In experiments on the (100) surface of Ga2O3 (C2/m), the electron affinity is 4 eV (single crystal, (100) face, photoemission spectroscopy). Calculations on monoclinic gallia(100) surface (6.0 Å slab) with DFT (PBE) yield an E_vac − E_CBM of 4.95 eV.

Calculations on TaWN2 (#44) with DFT (PBE) yield a near-Fermi-level density of states (DOS, window half-width ≈ 0.2 eV) of 0.367 states/eV per atom.

Calculations on InGe2NbO8 (#119) with DFT (PBEsol) (remark: doubtful) yield a hole conductivity effective mass (directional harmonic mean) of 2.773 m₀.

Calculations on a 2D sheet of BiGaTa2Se8 (#3) (thickness 1 layer) with PBE+D3(BJ) yield an average nearest-neighbor distance of 2.545 Å, a thickness d from the bottommost to the topmost atom of 3.231 Å, a lattice parameter a of 6.364 Å and a lattice constant b of 7.934 Å.

Calculations on AgCuBr2(11-20) surface (#156) (8.3 Å slab) with DFT-LDA yield an ionization potential (IP) of 5.40 eV.

With WC, we obtain for a tin-for-indium substitution (Sn(In)) in Sc3InN4 (#12) (1 of 6 replaced) (remark: doubtful: it includes the strain energy of another functional's geometry) an energy of substitution of 0.42 eV.

With WC, we obtain for CuAu-type LiBi(110) surface (7.1 Å slab) (remark: doubtful) a near-Fermi-level density of states (DOS, window half-width ≈ 0.2 eV) of 0.502 states/eV per atom.

Calculations on a 2D sheet of Bi2SSeTe (#160) (2 layers thick) with PET-OMat-S+D3(BJ) (machine-learned potential) yield an energy of cleavage of 0.36 J/m².

Calculations on InGaAsSb (#160) with WC (remark: doubtful: it includes the strain energy of another functional's geometry) yield an enthalpy of formation of -0.09 eV atom⁻¹.

Calculations on Au4Pb2As3Sb (Cm) with DFT (PBEsol) yield an enthalpy of formation of 0.10 eV atom⁻¹.

With DFT (PBEsol), we obtain for a copper-for-magnesium substitution (Cu(Mg)) (next to 2 As and 3 Br) in Mg4AsBr3Cl2 (#189) (12.5% Cu doping) (remark: doubtful) a total magnetization of the cell of 0.998 μB.

With DFT (PBE), we obtain for the (11-20) surface of TaNbN2 (P-6m2) (8.9 Å film) a near-Fermi-level density of states (DOS, window half-width ≈ 0.2 eV) of 0.359 states/eV per atom.